Calculated properties

| crystal | symmetry | system | functional | result | experiment |
|---|---|---|---|---|---|
| ScCo₃BeB | P6/mmm | - | DFT (PBE) | maximum local magnetic moment 0.19 μ_B; spontaneous magnetization 0.08 T; absolute DOS spin polarization at EF 28 %; energy change from FM to the most stable non-FM ordering 1 meV per magnetic atom | - |
| ZnInSnN3 | Cc | - | r2SCAN meta-GGA | E_f -0.08 eV/atom | - |
| Ga(BH₄)Cl₂ | P2₁/m | compare: elements | BEEF-vdW | BEEF-vdW formation energy -0.391 eV/atom; formation energy uncertainty from the BEEF-vdW ensemble 0.100 eV/atom | - |
| Na₂BeS₂ | Ibam | - | r2SCAN+rVV10 | V/N 18.1 Å^3/atom | - |
| Eu₃GaO₆ | Cmc2₁ | - | r2SCAN meta-GGA | V/N 14.1 Å^3/atom | volume = 14.07 Å³/atom (diffraction) |
| Y₆Bi₂Se₅S₇ | Pm | - | r2SCAN+D4 | orientationally averaged coefficient of linear thermal expansion αL at room temperature from fully quasiharmonic r²SCAN calculations 9.6 ×10⁻⁶ K⁻¹; degree of cancellation of the positive CTE contribution by negative thermal expansion (NTE) modes at room temperature, calculated with r2SCAN 4 % | - |
| barium calcium tungsten oxide (Ba₂CaWO₆) | I4/m | - | HSE06 hybrid DFT | calculated smallest valence-to-conduction band separation at the same k-point 4.42 eV; crystallographic density Dx 6.68 g/cm^3; energy above the convex hull of competing phases -65 meV per atom | band gap = 3.6 eV (powder, diffuse reflectance) |
| V₂MoO₈ | P3̄m1 | - | HSE06 hybrid DFT | calculated smallest valence-to-conduction band separation at the same k-point 2.62 eV | - |
| Pd6Al2Si | P-62m | - | r2SCAN meta-GGA | V/N 14.4 Å^3/atom | - |
| YCu6O8 | Fm-3m | - | r2SCAN meta-GGA | crystallographic density Dx 5.06 g/cm^3; energy above the convex hull of competing phases 52 meV per atom; atomisation energy per atom 4.59 eV/atom; density of states at the Fermi energy 0.09 per eV per atom | - |
| Zr₂MnFe₃ | R3̄m | - | r2SCAN meta-GGA | maximum local magnetic moment 2.88 μ_B; spontaneous magnetization 0.91 T; absolute DOS spin polarization at EF 14 %; energy change from FM to the most stable non-FM ordering 58 meV per magnetic atom | - |
| CoBrCl | I212121 | - | r2SCAN+U+rVV10 | crystallographic density Dx 3.63 g/cm^3; energy above the convex hull of competing phases 62 meV per atom | - |